Simulation summary

compound, space group, system, theory, remark, volume [Å3/atom], experiment
TaNb2N3, Amm2, -0.75% strain applied along the [100] axis, PET-MAD-S 1.6 (machine-learned potential), -, 11, -
CoTiF6, Fm-3m, -, DFT-r2SCAN, not the ground state, 14, -
CsCl-type CoAl, -, -0.5% biaxial strain parallel to (001), EAM (force field), -, 13, -
Fe3Ni, Pm-3m, -, SevenNet-l3i5 (machine-learned potential), -, 12, -
RhCoAl2, P4/mmm, -, SevenNet-0 (machine-learned potential), -, 13, -
MoFeGa, I4mm, +3.6% strain applied along the [001] axis, SevenNet-0 (machine-learned potential), doubtful: it relaxed to a cell whose proportions differ from the given one's by over 8%, 14, -
olivine LiFeAsO4, -, -, PBE+U, -, 12, -
4H-SiC, P63mc, P63mc symmetry prior to optimization, DFT (LDA), -, 10, SiC (R3m): volume 10.35 Å³/atom (diffraction)
BaPdF4, I4/mcm, -, MACE-MPA-0 (machine-learned potential), -, 18, -
In2AlN3, Imm2, -2.4% strain applied along the [001] axis, DFT-PBEsol, -, 14, -
FeTeS, Pmn21, -, DFT-PBEsol, -, 17, -
fcc Fe, Fm-3m, -, PET-OMat-S (machine-learned potential), not the ground state, 10, volume 11.58 Å³/atom (diffraction)
TaNb3V2N6, P3m1, +1.5% biaxial strain parallel to (0001), DFT-r2SCAN, -, 10, -
YCu, Pm-3m, at 4 GPa, DFT-PBE, -, 20, -
Si2GeO6, C222, +2% biaxial strain parallel to (001), SevenNet-0+D3(BJ) (machine-learned potential), -, 15, -
YAlSe3, R32, -1% biaxial strain parallel to (0001), MACE-MPA-0 (machine-learned potential), -, 25, -
SnSiGe2, P3m1, +1.2% strain applied along the [11-20] axis, DFT-PBE, -, 26, -
K2TeBrF6, Fm-3m, at a pressure of 4 GPa, DFT-r2SCAN, -, 20, -
HfZrO4, P-4m2, +0.8% biaxial strain parallel to (001), DFT (LDA), -, 11, -
ZrTi3Si2Ge2, Pm, at a pressure of 12 GPa, DFT-r2SCAN, -, 15, -
SnGeSiN4, P21/m, -, DFT (LDA), -, 13, -
Cu4InBi, P-6m2, at a pressure of 4 GPa, DFT-r2SCAN, -, 16, -
Ba3SrV4O12, Pmmm, -, PBE+U, -, 12, -
InGaPAs, Cm, -2.25% biaxial strain parallel to (001), PET-MAD-S 1.6 (machine-learned potential), -, 24, -
Co3NiCu3Zn, P-6m2, at 4 GPa, MACE-MPA-0 (machine-learned potential), -, 11, -
AlGaS3, R32, -, DFT (LDA), -, 17, -
PbSnPSb, R3m, -, PBE+D3(BJ), -, 36, -
In3GaPAs3, Pmm2, -1% biaxial strain parallel to (001), PET-OMAD-S (machine-learned potential), -, 26, -
PtNi3Al4, Cmmm, -, DFT-PBEsol, -, 12, -
AgBiV4O12, P-1, at 5 GPa, SevenNet-0 (machine-learned potential), -, 12, -
FeMn2CSn, P4/mmm, -, CHGNet 0.3.0 (machine-learned potential), -, 12, -
Ba3Fe2TiO8, Ama2, -, PBE+U, -, 15, -